{"compound": "Zn2CdPb", "space_group": "F-43m", "method": "GGA-PBEsol", "mean Fermi velocity ⟨v_F⟩ [10⁵ m/s]": 10.17}
{"compound": "hcp copper", "system": "+2% equibiaxial strain in (112̄0)", "method": "GGA-PBEsol", "remark": "without LO-TO splitting", "highest optical phonon frequency at Γ [cm^-1]": 239}
{"compound": "BaCaF4", "space_group": "R-3m", "method": "HSE06@PBE", "calculated bandgap energy [eV]": 8.60}
{"compound": "orthorhombic Ni₃Au₃Sn₂", "space_group": "Pmm2, orthorhombic", "method": "GGA-PBEsol", "density of electronic states g(E) within roughly 0.2 eV on either side of the Fermi level [states/eV per atom]": 0.586}
{"compound": "tetragonal In₂Ga₂Al₃As₇", "space_group": "I4̄m2, tetragonal", "method": "GGA-PBE", "V/N [Å³/atom]": 25.7}
{"compound": "monoclinic ZnSn₂GeO₄", "space_group": "Cm, monoclinic", "system": "external pressure of 8 GPa", "method": "rev-vdW-DF2", "electron band mass [mₑ]": 0.59}
{"compound": "tetragonal HfSiO₄ (hafnium silicate)", "space_group": "I4₁md, tetragonal", "method": "SCAN", "calculated minimum direct energy gap [eV]": 3.735}
{"compound": "orthorhombic NiPdGe₂", "space_group": "Pmn2₁, orthorhombic", "method": "GGA-PBEsol", "V/N [Å³/atom]": 14.6}
{"compound": "tetragonal RbMg₂AsSe", "space_group": "I4̄m2, tetragonal", "system": "-0.5% equibiaxial strain in (001)", "method": "GGA-PBEsol", "calculated bandgap energy [eV]": 0.58}
{"compound": "orthorhombic TiSi (titanium monosilicide)", "space_group": "Cmmm, orthorhombic", "system": "uniaxial [001] strain of +1.5%", "method": "LDA", "V/N [Å³/atom]": 13.8}
{"compound": "hexagonal MnB₂ (manganese diboride)", "space_group": "P6/mmm, hexagonal", "system": "-1.5% equibiaxial strain in (0001)", "expt.": "unstrained MnB2 (P6/mmm): volume = 7.93 Å³/atom (diffraction)", "method": "AM05", "V/N [Å³/atom]": 7.3}
{"compound": "RbNiCl3", "space_group": "P63/mmc", "system": "-3% biaxial strain in the (0001) plane", "method": "GGA-PBEsol", "frequency of the lowest Γ-point optical mode (negative values denote imaginary frequencies) [cm^-1]": 44.67}
{"compound": "AlF3", "space_group": "Pm-3m", "system": "-0.75% biaxial strain in the (111) plane", "expt.": "unstrained AlF3 (triclinic): refractive index = 1.38 (at 589 nm)", "method": "GGA-PBEsol", "frequency of the lowest Γ-point optical mode (negative values denote imaginary frequencies) [cm^-1]": 208.1, "average high-frequency dielectric constant": 1.915, "static refractive index n(0) averaged over directions": 1.384, "refractive index difference n_e − n_o": 0.003}
{"compound": "MnFe2Ni", "space_group": "C2/m", "system": "+2% biaxial strain in the (001) plane, other dimensions held", "method": "MEAM (force field)", "elastic strain energy [meV/atom]": 9.782, "mean biaxial stress (tension positive) [GPa]": 6.299}
{"compound": "monoclinic K₂WO₄ (potassium tungstate)", "space_group": "C2/m, monoclinic", "system": "+0.8% equibiaxial strain in (001)", "method": "PBE0@PBE", "calculated bandgap energy [eV]": 6.96}
{"compound": "BaSrZrNbO6", "space_group": "F-43m", "method": "LAK", "density of electronic states g(E) within roughly 0.2 eV on either side of the Fermi level [states/eV per atom]": 0.246}